First-principles data

r2SCAN gives intermetallic Pt5Tl in Cmmm, no. 65 a volume of 16.3 Å³/atom.
optB88-vdW gives intermetallic TaPt in P4/nmm, no. 129 (under biaxial strain of +3% in the (100) plane) a volume of 17.3 Å³/atom.
PBEsol gives CuAsTe in Pmn21 a volume of 20.6 Å³/atom.
revPBE0 gives Rb3K2AgBiSb in R3m, no. 160 a volume of 42.7 Å³/atom.
r2SCAN+SOC gives Si10GeC in Cm, no. 8 a volume of 18.5 Å³/atom.
vdW-DF2 predicts that K4ZnSb2 (potassium zinc antimonide) in R-3m, no. 166 (under biaxial strain of +2% in the (10-10) plane) has a volume of 46.4 Å³/atom.
BEEF-vdW predicts that CdTl4P4S in R3m, no. 160 has a volume of 28.8 Å³/atom.
r2SCAN gives Fe2CoB2 in P2/m a volume of 8.9 Å³/atom.
SevenNet-0 (machine-learned potential) predicts that BeMn3Te4 in P3m1 (remark: not the ground state) has a volume of 29.9 Å³/atom.
r2SCAN gives RbK2NaI4 (rubidium potassium sodium iodide) in P2/m, no. 10 a volume of 43.6 Å³/atom.
PBEsol gives CSi4 in C2/m, no. 12 a volume of 15.5 Å³/atom.
PBEsol predicts that InCl (indium(I) chloride) in Cmcm, no. 63 has a volume of 27.6 Å³/atom. Experimentally, InCl (P213) has a volume of 29.56 Å³/atom (diffraction).
r2SCAN predicts that intermetallic PdNiIn in P4/nmm, no. 129 has a volume of 15.9 Å³/atom.
PBEsol predicts that intermetallic Ti4CuHg3 in I4/mmm, no. 139 has a volume of 16.9 Å³/atom.
MACE-MPA-0 (machine-learned potential) predicts that RuNiSi2 (ruthenium nickel silicide) in Cm, no. 8 has a volume of 12.2 Å³/atom.
PET-OMat-S (machine-learned potential) predicts that YCrF6 (yttrium chromium fluoride) in R-3, no. 148 (under biaxial strain of -3% in the (0001) plane) has a volume of 16.6 Å³/atom.
WC gives Cu2InGaTe4 in I-42m a volume of 28.4 Å³/atom.
HSE06+D3 predicts that Li2HfBr6 (lithium hafnium bromide) in P-31m, no. 162 has a volume of 27.6 Å³/atom.
BEEF-vdW gives BaTeSe2 in P4mm, no. 99 (under biaxial strain of +2% in the (001) plane) a volume of 33.9 Å³/atom.
HSE06 predicts that alpha-Sn in Fd-3m (-1% biaxial strain in the (110) plane) has a volume of 34.7 Å³/atom. As measured, unstrained Sn (Fd-3m) has a volume of 34.19 Å³/atom (diffraction).
MACE-MPA-0 (machine-learned potential) gives intermetallic RuPt4 in R-3m, no. 166 a volume of 15.3 Å³/atom.
PET-OMAD-S (machine-learned potential) gives alpha-zinc pyrovanadate a volume of 13.3 Å³/atom. Experiment gives Zn2V2O7 (C2/m) a volume of 12.71 Å³/atom (diffraction).
PBEsol+D3 gives Na2Mg2AsSb in P4mm, no. 99 a volume of 24.1 Å³/atom.
HSE06 predicts that intermetallic CaMgCu in I4mm, no. 107 has a volume of 23.1 Å³/atom.
PBEsol predicts that BeZnS2 in P-4m2 has a volume of 16.6 Å³/atom.
r2SCAN+D3(BJ)-ATM+SOC gives intermetallic Zr2MoAu in Fm-3m, no. 225 (under biaxial strain of +3% in the (001) plane) a volume of 19.4 Å³/atom.
PET-MAD-S 1.6 (machine-learned potential) predicts that Mg2ZnHg3Se3Te3 in Cm, no. 8 has a volume of 30.3 Å³/atom.
GAM predicts that SnGe6Pb in R3m, no. 160 has a volume of 29.5 Å³/atom.
r2SCAN gives intermetallic MgY2Cu in P4/mmm, no. 123 a volume of 24.4 Å³/atom.
r2SCAN+D3(BJ) gives TePBr in P3m1, no. 156 a volume of 26.6 Å³/atom.
HSE06 gives KAuI2 (potassium diiodoaurate) in P6_3/mmc, no. 194 a volume of 56.7 Å³/atom.
AM05 gives KAgZnS2 (potassium silver zinc sulfide) in P2/c, no. 13 a volume of 24.3 Å³/atom.